Simulation summary

δ′-dititanium nitride; vdW-DF-cx (remark: doubtful: it includes the strain energy of another functional's geometry); enthalpy of formation: -1.6 eV/atom; vs expt.: Ti2N (P42/mnm): formation enthalpy -397.4 kJ/mol (handbook value quoted as experimental)